Computed values

We ran HSE on MgZrGa2 [No. 123] and found that its electronic DOS in a window of about ±0.2 eV centered on the Fermi energy is 0.232 states/eV per atom and its mean Fermi speed is 9.393 10⁵ m/s. We ran PBEsol+DMFT on MgTi2B6 [P6/mmm] and found that its max. long-lived d moment (PM state) is 0.043 Bohr magnetons, its largest unscreened (instantaneous) d-shell local moment is 1.551 Bohr magnetons and its quasiparticle mass renormalization is 1.078. When fct CoPt (+2.4% uniaxial deformation along [110]) is calculated with r²SCAN, the unit cell dimension a is 2.681 angstrom, the unit cell dimension c is 3.733 angstrom, the density ρ is 15.73 g/cm³, the mean NN distance is 2.631 angstrom, the min. Co–1NN distance is 2.631 angstrom and the first-shell Co bond distance (max.) is 2.689 angstrom. In the lab, unstrained CoPt (P4/mmm) shows a = 2.691, c = 3.684 Å (diffraction). In the lab, unstrained CoPt (phase not stated) shows a density of 15.7 g/cm³ (X-ray density). When In4Sn [No. 12] (+1.5% (001) biaxial strain) is calculated with TM, the electronic DOS in a window of about ±0.2 eV centered on the Fermi energy is 0.455 states/eV per atom and the average in-plane stress (tensile positive) is 1.632 GPa. We ran SevenNet-0 (machine-learned potential) on Sc3GaInN5 [No. 44] (remark: doubtful: the cell is unstable against strain in DFT) and found that its G_H is 101.8 GPa, its E_VRH is 260.4 GPa, its isotropic Poisson ratio (VRH) is 0.279, its longitudinal acoustic velocity (polycrystalline average) is 7.690 km/s, its shear sound speed (polycrystalline) is 4.258 km/s and its Debye characteristic temperature from elastic data is 625.4 K. When V2MoO8 [No. 35] is calculated with r²SCAN, the lowest zone-center optical phonon frequency (negative if imaginary) is -134.3 1/cm, the mean electronic dielectric constant ε_∞ is 5.646 and the long-wavelength index of refraction (isotropic average) is 2.376. We ran HSE06+D3(BJ) on Hf2TiSe3Te3 [No. 156] (under 1 GPa) and found that its theoretical energy band gap is 0.00 eV. We ran SevenNet-0 (machine-learned potential) on MnNiCu2 [No. 139] and found that its G_H is 43.25 GPa, its E_VRH is 116.7 GPa, its elastic stiffness constant C11 is 169.7 GPa, its elastic stiffness constant C12 is 128.4 GPa, its elastic stiffness constant C13 is 99.92 GPa and its elastic stiffness constant C33 is 165.5 GPa.